compound	symmetry	system	functional	remark	result	experiment
Hg3Zn2Se5	R3m	-	HSE06	doubtful: it includes the strain energy of another functional's geometry	formation energy -0.50 eV per atom	-
trigonal Al7Ir5	P3m1	-	AM05	doubtful: it includes the strain energy of another functional's geometry	formation energy -0.39 eV per atom	-
trigonal ZnHg5Se5Te	P3	(0001) biaxial strain, ε = +1%	PET-MAD-S 1.6 (machine-learned potential)	-	volume 29.7 Å³ per atom	-
SnSi5N8	Pm	-	PET-OMat-S (machine-learned potential)	-	formation energy -0.83 eV per atom	-
tetragonal NiMnCo2Fe6	P4mm	-	MACE-MPA-0 (machine-learned potential)	-	bulk modulus 166 GPa	-
tetragonal Zn3FeLu4	P4/mmm	-	r2SCAN+rVV10	-	formation energy -0.23 eV per atom	-
orthorhombic ZnIr3La4	Pmm2	ε_[100] = +1.5%, uniaxial	PBEsol	-	density of states within about 0.2 eV of the Fermi level 0.645 states/eV per atom; energy relative to the unstrained cell 1.012 meV/atom; uniaxial stress, positive in tension 0.864 GPa	-
YPdSn2	P4/nmm	-	PET-OMat-S (machine-learned potential)	-	lowest optical phonon at the zone centre (negative if imaginary) 49.06 cm⁻¹	-
orthorhombic CuBaSO	Pmmm	-	MACE-MPA-0 (machine-learned potential)	-	bulk modulus 67 GPa	-
orthorhombic rubidium germanium trichloride	Pmn21	-	HSE06	-	formation energy -1.29 eV per atom	-
Sn3N4	Pnma	-	HSEsol+SOC	doubtful	hole mass (harmonic mean over directions) 0.842 m_e	-
orthorhombic MoWNb2O8	Cmmm	-	r2SCAN	-	volume 11.6 Å³ per atom	-
InGa2Se4	P-42m	+2.4% biaxial strain in the (100) plane, other dimensions held	LDA	-	density of states within about 0.2 eV of the Fermi level 0.328 states/eV per atom	-
C20H20F6O4PS12	P-1	at 6 GPa	rVV10	-	density of states within about 0.4 eV of the Fermi level 0.055 states/eV per atom	-
rhombohedral NbFeBiSrO6	R3	(0001) biaxial strain, ε = -0.75%	r2SCAN	-	strain normal to the (0001) plane 0.554 %	-
orthorhombic barium metatitanate	-	-	PBEsol	doubtful	hole mass (harmonic mean over directions) 1.205 m_e	-
LaIr2Ga2	P4/nmm	-	HSE06	-	formation energy -0.86 eV per atom	-
CIF3	Cmc21	-	rev-vdW-DF2	-	volume 20.4 Å³ per atom	-
triclinic C5H5NTe3	P-1	-	optPBE-vdW	-	electron effective mass 1.07 electron masses	-
Zn2GaPN4	I-4	-	r2SCAN	-	calculated smallest direct gap 3.419 eV	-
In3Te4	R-3m	-0.8% uniaxial strain along [1-100]	r2SCAN+D3(BJ)	-	mean transverse strain 0.248 %	-
tetragonal Al2Co2PtFeTi2	P-4m2	-	PBEsol	-	magnetic moment 0.12 μB per atom	-
monoclinic AuPtO2	P2/m	-	r2SCAN	-	density 12.46 g/cm³; mean distance to the nearest neighbour 2.085 Å; lattice constant a 6.014 Å; lattice constant b 3.102 Å; lattice constant c 6.235 Å; β of the conventional cell 103.6 °	-
tetragonal W4Nb5	I4/mmm	(001) biaxial strain, ε = -1.5%	r2SCAN	-	density of states within about 0.2 eV of the Fermi level 0.750 states/eV per atom; energy relative to the unstrained cell 9.272 meV/atom; mean in-plane stress, positive in tension -5.512 GPa	-
tetragonal tantalum monophosphide	I41md	under biaxial strain of +3% in the (100) plane, other dimensions fixed	LDA	-	energy relative to the unstrained cell 39.22 meV/atom; mean in-plane stress, positive in tension 13.08 GPa	-
tetragonal Cu3Ag5	I4mm	ε_[100] = -3%, uniaxial	HSE06	-	density of states within about 0.2 eV of the Fermi level 0.224 states/eV per atom; energy relative to the unstrained cell 2.585 meV/atom; uniaxial stress, positive in tension -1.116 GPa	-
tetragonal SnAlV4	I422	-	LDA	-	volume 14.9 Å³ per atom	-
tetragonal AlNb2	I4/mmm	-	PBEsol	-	elastic constant C13 112.1 GPa; elastic constant C33 243.7 GPa; elastic constant C44 43.59 GPa; Poisson's ratio (Hill average) 0.343; longitudinal speed of sound in a polycrystal 5.819 km/s; transverse speed of sound in a polycrystal 2.842 km/s	-
V4CrS4	I4/m	-	r2SCAN	-	lattice constant a 8.840 Å; lattice constant c 3.184 Å; density 5.125 g/cm³; mean distance to the nearest neighbour 2.327 Å	-
orthorhombic tin(IV) oxide	Pbca	-	SevenNet-0 (machine-learned potential)	-	volume 13.2 Å³ per atom	SnO2 (P42/mnm): volume = 11.92 Å³/atom (diffraction)
monoclinic Al2Ga2P3Sb	Cm	-	HSE06	-	transverse speed of sound in a polycrystal 3.536 km/s; elastic Debye temperature 414.7 K	-
wurtzite MgSe	P63mc	-2.25% uniaxial strain along [11-20]	WC	-	hole mass (harmonic mean over directions) 0.637 m_e; energy relative to the unstrained cell 1.722 meV/atom; uniaxial stress, positive in tension -0.938 GPa	-